First-principles data

AlBa2GaH2Si2 [Cm]
functional: DFT-LDA
E_f: -0.53 eV/atom

tetragonal CaSi2
functional: DFT (PBEsol)
E_f: -0.42 eV/atom
measured: CaSi2 (6-layer polytype, R-3m): formation enthalpy -113.4 kJ/mol (powder, 298 K, Knudsen effusion mass spectrometry and microbalance)

ScAl2GaN4 [R-3m]
functional: PET-OMAD-S+D3(BJ) (machine-learned potential)
E_f: -1.34 eV/atom

Ge4MoW [P4/mmm]
functional: DFT (PBEsol)
E_f: -0.14 eV/atom